{"compound": "RbBaCl₃", "space_group": "R3̄, #148", "method": "hybrid DFT (HSE06)", "theoretical minimum vertical band gap [eV]": 6.518}
{"compound": "ZnLa₂PbO₆", "space_group": "R3̄, #148", "method": "DFT (PBEsol)", "theoretical minimum vertical band gap [eV]": 1.412}
{"compound": "Sc₂O₃", "space_group": "Pbca, #61", "system": "+1.2% isotropic strain within the (100) plane", "method": "GW (G0W0@r2SCAN)", "theoretical minimum vertical band gap [eV]": 6.356, "observed": "unstrained Sc2O3 (Ia-3): band gap 6.3 eV"}
{"compound": "NaC", "space_group": "Immm, #71", "method": "hybrid DFT (HSE06)", "theoretical minimum vertical band gap [eV]": 4.766}
{"compound": "delafossite ScCuO2", "space_group": "R-3m", "system": "+1.5% biaxial strain in the (0001) plane", "method": "B1WC", "theoretical minimum vertical band gap [eV]": 3.678, "observed": "unstrained ScCuO2 (3-layer polytype, R-3m): optical gap 3.88 eV (powder, UV-vis absorption spectra)"}
{"compound": "In₃AlGa₂As₃Sb₃", "space_group": "P31m, #157", "method": "hybrid DFT (HSE06)", "theoretical minimum vertical band gap [eV]": 0.471}
{"compound": "Lu₃AlO₆", "space_group": "Cmc2₁, #36", "method": "DFT (r2SCAN)", "theoretical minimum vertical band gap [eV]": 4.712}
{"compound": "LaScOS₂", "space_group": "P4/nmm, #129", "method": "revPBE0", "theoretical minimum vertical band gap [eV]": 1.861, "median optical excitation energy [eV]": 7.519}
{"compound": "B1 CdS", "system": "at 7.5 gigapascals", "method": "hybrid DFT (HSE06)", "theoretical minimum vertical band gap [eV]": 3.348, "observed": "CdS (hexagonal, P63mc) at ambient pressure: band gap 2.42 eV"}
{"compound": "RbSbSeTe", "space_group": "R3m, #160", "system": "constrained to the KSbSeTe lattice", "method": "hybrid DFT (HSE06)", "theoretical minimum vertical band gap [eV]": 1.894}
{"compound": "2H-GeC", "system": "-1.5% isotropic strain within the (0001) plane", "method": "HSE06@PBE", "theoretical minimum vertical band gap [eV]": 4.453}
{"compound": "K₂HgSe₂", "space_group": "C2/m, #12", "method": "GW (G0W0@HSE06)", "theoretical minimum vertical band gap [eV]": 3.816}
{"compound": "ZnHfO₃", "space_group": "R3̄, #148", "method": "r2SCANh", "theoretical minimum vertical band gap [eV]": 5.893}
{"compound": "Hg₆S₂SeTe₃", "space_group": "P3m1, #156", "method": "PBE0", "remark": "doubtful: the run may have ended in a false, metastable or unconverged electronic or spin state", "theoretical minimum vertical band gap [eV]": 0.593}
{"compound": "HfZrPt₂AlBi", "space_group": "I4̄, #82", "system": "under uniaxial strain of +2% in the [001] direction", "method": "revPBE0", "theoretical minimum vertical band gap [eV]": 1.835}
{"compound": "ordered Cu₂Cd₀.₅Hg₀.₅Cl₄", "space_group": "Amm2, #38", "method": "hybrid DFT (HSE06)", "theoretical minimum vertical band gap [eV]": 1.959}